DFT results

With PET-OMat-S (machine-learned potential), we obtain for AlHfZn (I4mm) a bulk modulus B of 94 GPa.

Calculations on AlB2-type zirconium diboride with r2SCAN meta-GGA yield a volume per atom of 10 Å3/atom. Experimentally, it has a volume of 10.18 Å³/atom (diffraction).

Calculations on ZnCd2Mg2S5 (Imm2, orthorhombic) with HLE17 yield a computed energy gap of 3.1 eV.

Calculations on RuNbHfN3 (P312, trigonal) with r2SCAN meta-GGA yield a density of 10.57 g cm⁻³, a mean nearest-neighbor separation of 2.212 angstrom, a unit-cell edge length a of 5.178 angstrom, a lattice parameter c of 5.610 angstrom and a mean distance d_avg of the 6 nearest atoms from the Ru site of 2.228 angstrom.

With r2SCAN meta-GGA, we obtain for Hg2OS (Cm, monoclinic) a volume per atom of 21 Å3/atom.

With PET-OMAD-S (machine-learned potential), we obtain for RhKSe2 (R3m, rhombohedral) a volume per atom of 22 Å3/atom.

Calculations on In3P2As (P-3m1, trigonal) (-0.5% uniaxial strain along [0001]) with DFT (PBEsol) yield a ρλ along the c-axis of 10.31 10⁻¹⁶ Ω m², an elastic strain energy of 0.083 meV/atom and a uniaxial stress σ (positive in tension) of -0.374 GPa.

With DFT (PBEsol), we obtain for NbNaK2Se4 (I-42m, tetragonal) a volume per atom of 29 Å3/atom.

With BLYP+D3, we obtain for Zn3Mg2S4Te (R3m, rhombohedral) a computed minimum direct band gap of 0.366 eV.

Calculations on Ga3GdO6 (R3, rhombohedral) (-2.4% uniaxial strain along [0001]) with HSE06 hybrid DFT yield a lowest optical-branch frequency at the BZ center (negative for an imaginary mode) of 126.7 cm⁻¹.

With DFT (PBEsol), we obtain for InMg2 (P-62m, hexagonal) (on the lattice of Mg2Ge) a computed energy gap of 0.0 eV. Experiment gives unstrained InMg2 (P-62m) a band gap of 0 eV (a metal, no gap).

With HSEsol, we obtain for M'-lutetium tantalate (P2/c, monoclinic) a computed energy gap of 5.6 eV.

With DFT (PBEsol), we obtain for TlNa2CsCl4 (P2/m, monoclinic) a total (electronic + ionic) dielectric constant of 14.

With r2SCAN meta-GGA, we obtain for CaF2-type cobalt disilicide (+3% biaxial strain in the (110) plane) a density of 4.948 g cm⁻³, a mean nearest-neighbor separation of 2.312 angstrom, a shortest center-to-vertex distance in the Si coordination polyhedron of 2.312 angstrom, a longest center-to-vertex distance in the Si coordination polyhedron of 2.340 angstrom and an out-of-plane strain normal to (110) of -2.985 %. As measured, unstrained CoSi2 (cubic, Fm-3m) has a density of 4.9 g/cm³ (298 K).

Calculations on Zn2Ge2P3Sb (C2, monoclinic) with DFT-LDA yield a directionally averaged hole effective mass (harmonic mean) of 0.142 m_e.

Calculations on AlGa2In2P5 (I-4m2, tetragonal) (on the lattice of In2Ga2AlAs5) with r2SCAN meta-GGA (remark: without LO-TO splitting) yield an ω_max(Γ) of 393 cm⁻¹.

Calculations on Al2O3 (aluminum oxide) (R-3, rhombohedral) with DFT (PBEsol) yield a volume per atom of 9 Å3/atom. In the lab, Al2O3 (R-3c) shows a volume of 8.53 Å³/atom (diffraction).

Calculations on PbIn2CdO6 (R3, rhombohedral) with DFT (PBEsol) (remark: doubtful: the gap is so narrow that the bands may be inverted) yield an electron band mass of 0.11 m_e.

Calculations on In2AgZn (Pm) with DFT (PBEsol) yield a density of 8.250 g cm⁻³, a mean nearest-neighbor separation of 2.716 angstrom, a unit-cell edge length a of 3.702 angstrom, a lattice parameter b of 4.318 angstrom, a lattice parameter c of 5.380 angstrom and a lattice angle β of the conventional cell of 109.4 °.

With HSE06 hybrid DFT, we obtain for InPbCsCl6 (P312, trigonal) a volume per atom of 38 Å3/atom.

Calculations on WTiN2 (Pmmn, orthorhombic) with WC (remark: doubtful: it includes the strain energy of another functional's geometry) yield an enthalpy of formation of -1.4 eV atom⁻¹.

With WC, we obtain for Sn2AgPd2 (P-3m1, trigonal) an electronic density of states near the Fermi level (within about 0.2 eV) of 0.292 states/eV per atom.

Calculations on PtTl2Br5Cl (I4mm, tetragonal) with DFT-LDA yield an enthalpy of formation of -0.9 eV atom⁻¹.

Calculations on GaAlIn2S2Se2 (Pm, monoclinic) with rev-vdW-DF2 yield a volume per atom of 26 Å3/atom.

Calculations on Cu2GeS2Se (Imm2, orthorhombic) (+0.5% biaxial strain in the (001) plane) with HISS yield a volume per atom of 20 Å3/atom.

Calculations on TlNi2Fe2 (R-3m, rhombohedral) with r2SCAN meta-GGA yield an enthalpy of formation of 0.2 eV atom⁻¹.

Calculations on Ti5In (P-62m) (-0.5% biaxial strain in the (0001) plane) with DFT (PBEsol) yield a computed energy gap of 0.0 eV.

With OFR2, we obtain for ZnCdI4 (P2221) a directionally averaged hole effective mass (harmonic mean) of 0.809 m_e.

With DD-RSH-CAM, we obtain for GeTeH2 (Cm, monoclinic) a computed energy gap of 2.6 eV.

Calculations on ScZrZn2 (P4/mmm) with r2SCAN+SOC yield an electronic density of states near the Fermi level (within about 0.2 eV) of 0.798 states/eV per atom and a ⟨vF⟩ of 2.716 10⁵ m/s.

Calculations on AgPt5 (C2/m) with DFT (PBEsol) yield a bulk modulus B of 254 GPa.

Calculations on AuPt (P-3m1, trigonal) with DFT-LDA yield an electronic density of states near the Fermi level (within about 0.2 eV) of 0.962 states/eV per atom and a ⟨vF⟩ of 4.263 10⁵ m/s.